Calculated properties

[PBE] Al2AsGaN2 (P3m1, No. 156) (remark: doubtful): density of states within about 0.2 eV of the Fermi energy = 0.175 states/eV per atom
[PET-MAD-S 1.6 (machine-learned potential)] cristobalite-type aluminum orthophosphate (I-4, No. 82): volume per atom = 15.5 Å³/atom [experiment: AlPO4 (P3121): volume 12.86 Å³/atom (diffraction)]
[PBEsol] disodium oxide (Fm-3m, No. 225), +4.5% [001]/[110] shear strain: mean NN distance = 2.351 Å, minimum first-shell coordination distance d_min of O = 2.351 Å, distance from oxygen to the furthest atom in its first coordination sphere = 2.440 Å
[r2SCAN] vacancy-ordered double perovskite Rb2ZrCl6 (Fm-3m): volume per atom = 29.5 Å³/atom [experiment: volume 29.29 Å³/atom (diffraction)]
[rSCAN] GeTiO4 (Cmmm) (remark: doubtful: it includes the strain energy of another functional's geometry): ΔH_f = -2.62 eV per atom
[MEAM (force field)] CrFe4 (C2/m, No. 12), +1.2% axial strain in the [001] direction: volume per atom = 11.9 Å³/atom
[PBE] GdPd3 (Pm-3m, No. 221), biaxially strained by +1.6% in the (110) plane: average Fermi velocity = 4.957 10⁵ m/s, largest atomic spin magnetic moment = 7.070 μB
[MACE-MPA-0 (machine-learned potential)] NiCu (Cmmm): volume per atom = 11.5 Å³/atom
[PBE] Sn2SSe (Pmm2), +2% biaxial strain in the (001) plane, other dimensions held: strain energy E_s = 6.425 meV/atom, ⟨σ_∥⟩ (tension positive) = 1.972 GPa
[RPBE] zinc-blende AlAs (F-43m), +4.5% shear strain between [110] and [001]: strain energy E_s = 7.623 meV/atom, shear stress τ = 2.249 GPa
[r2SCAN] Ba3CdOP2 (P4/mmm, No. 123) (remark: doubtful: it includes the strain energy of another functional's geometry): ΔH_f = -1.40 eV per atom
[PET-MAD-S 1.6 (machine-learned potential)] Cd3Hg3Se2Te4 (P3m1): minimum optical phonon frequency ω_min at the Γ point (imaginary modes negative) = 14.83 cm⁻¹